DFT results

Crystal; Symmetry; System; Method; Result; observed
trigonal Al2B4PSb5; P3m1, #156; -; DFT (r2SCAN); "density 5.042 g/cm³; mean distance to the nearest neighbour 2.273 Å; lattice constant a 3.805 Å; lattice constant c 19.36 Å; mean distance from the B site to its 4 nearest neighbours 2.297 Å"; -
monoclinic HLaSTe; Pm, #6; -; DFT-PBEsol; "density 4.960 g/cm³; mean distance to the nearest neighbour 2.133 Å; lattice constant a 6.061 Å; lattice constant b 4.504 Å; lattice constant c 7.348 Å; β of the conventional cell 90.64 °"; -
orthorhombic Au2O3; Fdd2, #43; -; DFT (r2SCAN); "density 11.08 g/cm³; mean distance to the nearest neighbour 1.978 Å; lattice constant a 10.54 Å; lattice constant b 12.87 Å; lattice constant c 3.910 Å; mean distance from the Au site to its 4 nearest neighbours 2.018 Å"; density = 11.33 g/cm³, a = 10.52, b = 12.827, c = 3.838 Å (diffraction, on the paper's own axes)
Pb2Sb2O7; Imma; -; hybrid DFT (HSE06); "density 8.345 g/cm³; mean distance to the nearest neighbour 2.059 Å; lattice constant a 7.488 Å; lattice constant b 10.44 Å; lattice constant c 7.837 Å; mean distance from the Pb site to its 8 nearest neighbours 2.680 Å"; -
monoclinic Ag2BaS2SnTe2; C2, #5; -; hybrid DFT (HSE06); "density 5.379 g/cm³; mean distance to the nearest neighbour 2.635 Å; lattice constant a 10.29 Å; lattice constant b 8.569 Å; lattice constant c 7.278 Å; β of the conventional cell 130.4 °"; -
Heusler Co2MnSi; Fm-3m, #225; under biaxial strain of +1% in the (001) plane; DFT (r2SCAN); "density 7.590 g/cm³; mean distance to the nearest neighbour 2.426 Å; shortest distance from Mn to its first shell of neighbours 2.426 Å; longest distance from Mn to its first shell of neighbours 2.426 Å; strain normal to the (001) plane -1.021 %"; -
spinel CdGa2O4; -; -; DFT (r2SCAN); "density 6.566 g/cm³; mean distance to the nearest neighbour 2.028 Å; lattice constant a 8.614 Å; mean distance from the Cd site to its 4 nearest neighbours 2.134 Å"; density = 6.62 g/cm³ (spinel, X-ray density), a = 8.57 Å (spinel)
Mo2GeSi3; C2; -; DFT (r2SCAN); "density 7.021 g/cm³; mean distance to the nearest neighbour 2.562 Å; lattice constant a 4.630 Å; lattice constant b 8.128 Å; lattice constant c 4.953 Å; β of the conventional cell 117.7 °"; -